crystal & symmetry & lab value & theory & volume [Å³/atom] \\
\hline
monoclinic KSbP₂S₆ & P2₁ & volume = 24.63 Å³/atom (293 K, diffraction) & r2SCAN+rVV10 & 24.0 \\